Task: estimate the GGA-PBEsol result for CaF2 (space group Fm-3m) (+2% biaxial strain in the (001) plane, other dimensions held) (remark: without LO-TO splitting).
Answer: highest optical phonon frequency at Γ 312 cm-1
In the lab, unstrained CaF2 (fluorite, Fm-3m) shows a highest zone-centre phonon of 320 cm⁻¹ (Raman spectroscopy).

Task: estimate the MACE-MPA-0+D3(BJ) (machine-learned potential) result for HfZr2SnO8 (space group I-4) (remark: without LO-TO splitting).
Answer: highest optical phonon frequency at Γ 700 cm-1

Q: What does r2SCAN+D3(BJ) give for AsF$_{5}$ (arsenic(V) fluoride) (space group I4/m) (remark: without LO-TO splitting)?
A: The highest optical phonon frequency at Γ is 774 cm-1.

Task: estimate the r²SCAN result for B1 germanium carbide (under biaxial strain of -3% in the (001) plane) (remark: without LO-TO splitting).
Answer: highest optical phonon frequency at Γ 331 cm-1

Q: What does vdW-DF-cx give for hexagonal molybdenum(IV) telluride (remark: without LO-TO splitting)?
A: The highest optical phonon frequency at Γ is 292 cm-1.
Experiment gives it a highest zone-centre phonon of 290 cm⁻¹ (micro-Raman).

Task: estimate the PET-MAD-S 1.6 (machine-learned potential) result for the mercury zinc telluride HgZnTe$_{2}$ (space group R3m) (under biaxial strain of -1.2% in the (0001) plane) (remark: without LO-TO splitting).
Answer: highest optical phonon frequency at Γ 173 cm-1

Q: What does PET-MAD-S 1.6 (machine-learned potential) give for InGaAl2Sb4 (space group P3m1) (-3% biaxial strain in the (0001) plane) (remark: without LO-TO splitting)?
A: The highest optical phonon frequency at Γ is 332 cm-1.

Task: estimate the PBE+D3(BJ) result for a sheet of Bi$_{2}$STe$_{2}$ (remark: without LO-TO splitting).
Answer: highest optical phonon frequency at Γ 217 cm-1

Task: estimate the PBE+D3(BJ) result for tetragonal bismuth(III) oxychloride (+4.5% uniaxial deformation along [110]) (remark: without LO-TO splitting).
Answer: highest optical phonon frequency at Γ 447 cm-1

Task: estimate the MACE-MPA-0+D3(BJ) (machine-learned potential) result for FeSi-type RuGe (under biaxial strain of +0.75% in the (001) plane) (remark: without LO-TO splitting).
Answer: highest optical phonon frequency at Γ 289 cm-1

Task: estimate the MACE-MPA-0+D3(BJ) (machine-learned potential) result for Na$_{2}$NbNO$_{6}$ (space group R32) (remark: without LO-TO splitting).
Answer: highest optical phonon frequency at Γ 1257 cm-1

Task: estimate the SevenNet-l3i5 (machine-learned potential) result for the palladium platinum silicide Pd$_{3}$Pt$_{3}$Si$_{2}$ (space group Pmmm) (remark: without LO-TO splitting).
Answer: highest optical phonon frequency at Γ 235 cm-1